DFT results

compound, space group, system, experiment, functional, remark, result
Br6 Ga1 Y1, Fm-3m, -, -, SevenNet-0 (machine-learned potential), -, bulk modulus 28 GPa
Ag1 Cs1 F6 Pt1, P312, same cell size and shape as RbAgPtF6, -, TASK, doubtful, conduction-band effective mass 4.13 m_e
As1 Co1 Cu1, F-43m, -, -, HSEsol, "doubtful: a missing or small moment may come from starting with too little spin, or none", DOS within ~0.2 eV of E_F 0.595 states/eV per atom; Fermi velocity averaged over the Fermi surface 6.765 10⁵ m/s
wurtzite-kesterite Cu2ZnSiS4, -, under biaxial strain of -1.5% in the (001) plane, -, PBEsol, -, "reciprocal of the direction-averaged inverse hole effective mass 0.695 m_e; energy relative to the unstrained structure 4.126 meV/atom; average in-plane normal stress (+ tensile, − compressive) -2.417 GPa"
Ge2 Pt2 Ru5 Si2, P3m1, external pressure of 10 GPa, -, SCAN, -, DOS within ~0.4 eV of E_F 0.677 states/eV per atom
PdTe2, P-3m1, +2.25% shear strain between [0001] and [1-100], "unstrained PdTe2 (P-3m1): band gap 0 eV (a metal, no gap)", HSE06, -, calculated band gap 0.00 eV
F1 Mn1 S5, C2, -, -, HSE06, -, calculated band gap 0.00 eV
Co2 Ni3 Ru1, P3m1, -, -, PET-OMat-S (machine-learned potential), -, softest optical mode frequency at q = 0 (negative if unstable) 73.39 cm^-1
MgGa2GeO6, R-3, -, -, RPA@r2SCAN, -, E_form -2.21 eV/atom
Cu2 Hg1 S4 Ti1, I-42m, "[100] axis strained by +2.25%, remaining dimensions unchanged", -, PBE0, -, calculated band gap 1.94 eV
Br1 Cl1 K6 O2, Cmmm, -, -, PBEsol, -, reciprocal of the direction-averaged inverse hole effective mass 1.312 m_e
Co4 Ta1 W4, I4/mmm, -, -, r2SCAN+rVV10, -, DOS within ~0.2 eV of E_F 1.286 states/eV per atom
Ag6 Bi1 S4 Sb1 Se4, P1, -, -, r2SCAN, doubtful: the gap is so narrow that the bands may be crossed or inverted, "calculated direct gap E_g,dir 0.031 eV"
Al3 As1 N2, Cmc21, under biaxial strain of +1.5% in the (001) plane, -, r2SCAN, -, volume 13.7 Å³/atom
Hf1 Ta2 Zn3, P4/mmm, -, -, HSE06, without LO-TO splitting, highest phonon wavenumber at q = 0 (without LO–TO splitting) 216 cm^-1
C10H2I2O2S2, P21/c, external pressure of 6 GPa, -, HSE12, -, conduction-band effective mass 1.68 m_e